Q: What does DFT-HSE06 give for Ba1 F6 Mo1 [R-3]?
A: The net magnetic moment μ is 0.25 Bohr magnetons per atom.

Task: estimate the rVV10 result for C12H14N4O6Zn [P-1].
Answer: volume per atom 9.4 Å^3/atom
In the lab, it shows a volume of 9.92 Å³/atom (293 K, diffraction).

Task: estimate the DFT-r2SCAN result for Bi2 In1 O6 Y1 [Pc] (+2.4% biaxial strain parallel to (001)).
Answer: calculated minimum vertical band gap 3.538 eV

Q: What does DFT-PBEsol give for C1 Co1 La2 Pt1 [P4/mmm]?
A: The volume per atom is 19.6 Å^3/atom.

Q: What does HSEsol give for Ag2 Ba1 Sb2 Sr1 [P-3m1]?
A: The calculated minimum vertical band gap is 0.889 eV.

Q: What does vdW-DF-C09 give for InAlSe2 [C2/c] (remark: doubtful)?
A: The volume per atom is 25.1 Å^3/atom.

Task: estimate the PET-MAD-S 1.6 (machine-learned potential) result for Ag3 Bi1 Se4 [I-42m] (+1.2% biaxial strain parallel to (001)).
Answer: volume per atom 28.6 Å^3/atom

Q: What does r²SCAN+rVV10 give for 2H-WTe2 (uniaxial [11-20] strain of +0.75%)?
A: The median optical transition energy E_med is 3.579 eV, the strain energy is 0.557 meV/atom and the uniaxial tensile stress (negative in compression) is 0.946 GPa.

Q: What does DFT-PBEsol give for Mo1 Ru5 [Cmmm] (external pressure of 1.5 GPa)?
A: The volume per atom is 13.6 Å^3/atom.

Q: What does DFT-PBEsol give for Li2RaGeSe4 [I-42m] (-2.4% uniaxial strain along [100], other dimensions held)?
A: The m_h* (harmonic average over directions) is 0.757 m₀, the strain energy is 3.183 meV/atom and the uniaxial tensile stress (negative in compression) is -1.604 GPa.

Task: estimate the DFT-r2SCAN result for LaNi2Ge [Cmcm] (+1.6% biaxial strain in the (001) plane).
Answer: calculated bandgap energy 0.00 eV

Task: estimate the PBEsol+DMFT result for Co1 Ni5 Pd1 Pt1 [P4/mmm].
Answer: maximum dynamically screened moment of a d shell in the paramagnetic state 1.561 Bohr magnetons and maximum instantaneous local moment of a d shell 1.856 Bohr magnetons